DFT results

* Al1 Ge1 O5 Y1 [Pbam, No. 55], temperature: 300: HSE06 lattice thermal conductivity along c at 300 K by the Boltzmann equation in HSE06 11.40 W/(m K)
* Ga2 Ta1 [Pnma, No. 62]: r²SCAN density 11.17 g/cm³, energy above competing phases 18 meV/atom, cohesive energy 4.78 eV/atom, states at Fermi level 0.31 per eV per atom
* Bi1 K1 O2 [C2/c, No. 15]: HSE06 volume 19.7 Å³ per atom [measured: volume 18.92 Å³/atom (diffraction)]
* Rh3 Sb1 [Pmmn, No. 59]: r²SCAN formation energy -0.20 eV per atom
* Se1 Te2 Zn3 [Imm2, No. 44]: HSE06 theoretical least direct gap 2.12 eV
* ordered AgIn$_{0.5}$Ga$_{0.5}$S$_{2}$ [I$\bar{4}$, No. 82]: r2SCAN+rVV10 net magnetic moment 0.00 μB per atom
* scheelite-type NaSmMo$_{2}$O$_{8}$ [I$\bar{4}$, No. 82], temperature: 300: r²SCAN lattice thermal conductivity in its best direction at 300 K by the Boltzmann equation in r2SCAN 3.01 W/(m K), mean lattice thermal conductivity with one isotope of each element at 300 K by the Boltzmann equation in r2SCAN 2.91 W/(m K), share of the heat-carrying phonons' scattering that is by four-phonon collisions at 300 K by the Boltzmann equation in r2SCAN 5.9 %, free path beyond which half of the heat is carried at 300 K by the Boltzmann equation in r2SCAN 16.4 nm, lattice thermal conductivity along a at 300 K by the Boltzmann equation in r2SCAN 3.01 W/(m K), lattice thermal conductivity along b at 300 K by the Boltzmann equation in r2SCAN 3.01 W/(m K)
* C1 Fe2 [Pnnm, No. 58]: optB88-vdW density 7.28 g/cm³, energy above competing phases 24 meV/atom, states at Fermi level 0.82 per eV per atom [measured: C1 Fe2 (phase not stated): density 7.16 g/cm³ (X-ray density)]
* Ga1 N3 Sr3 [P6$_{3}$/m, No. 176]: HSE06 net magnetic moment 0.00 μB per atom
* CeHf3O8 [P-1]: r2SCAN+rVV10 theoretical band gap 2.42 eV
* chalcopyrite CdSnP$_{2}$ [I$\bar{4}$2d, No. 122]: HSE06 lattice thermal conductivity along a at 300 K by the Boltzmann equation in HSE06 19.20 W/(m K), lattice thermal conductivity along b at 300 K by the Boltzmann equation in HSE06 19.20 W/(m K), lattice thermal conductivity along c at 300 K by the Boltzmann equation in HSE06 20.26 W/(m K), free path beyond which half of the heat is carried at 300 K by the Boltzmann equation in HSE06 393.6 nm, mean lattice thermal conductivity with one isotope of each element at 300 K by the Boltzmann equation in HSE06 20.44 W/(m K), share of the heat-carrying phonons' scattering that is by four-phonon collisions at 300 K by the Boltzmann equation in HSE06 15.0 % [measured: thermal conductivity 14 W/(m K) (chalcopyrite, 300 K)]
* RbSbTeO6 [P312]: G0W0 from r2SCAN (with r2SCAN's spin-orbit coupling added) theoretical least direct gap by G0W0 with spin-orbit coupling 5.83 eV, theoretical excess of the least direct gap over the band gap by G0W0 with spin-orbit coupling 0.13 eV
* CdIn2S4 [Fd-3m]: HSE06 with spin-orbit coupling where it matters, at 300 K density-of-states mass of the electrons in HSE06 0.15 mₑ
* YbMg2Bi2 [P-3m1], temperature: 300: PBEsol (remark: without scattering by electrons) lattice thermal conductivity in its best direction at 300 K by the Boltzmann equation in PBEsol 3.79 W/(m K), mean lattice thermal conductivity with one isotope of each element at 300 K by the Boltzmann equation in PBEsol 3.24 W/(m K), lattice thermal conductivity along a at 300 K by the Boltzmann equation in PBEsol 2.93 W/(m K), lattice thermal conductivity along b at 300 K by the Boltzmann equation in PBEsol 2.93 W/(m K), lattice thermal conductivity along c at 300 K by the Boltzmann equation in PBEsol 3.79 W/(m K) [measured: thermal conductivity 2.8 W/(m K) (polycrystal, 95% dense, 295 K, less the electrons' part, laser flash)]
* B1 Ca1 Ni4 [P6/mmm, No. 191]: r²SCAN formation energy -0.28 eV per atom
* In2BP3O12 [P63/m]: r2SCANh theoretical least direct gap 5.89 eV, density 3.85 g/cm³, energy above competing phases 11 meV/atom [measured: In2BP3O12 (hexagonal): density 3.901 g/cm³ (calculated from X-ray cell)]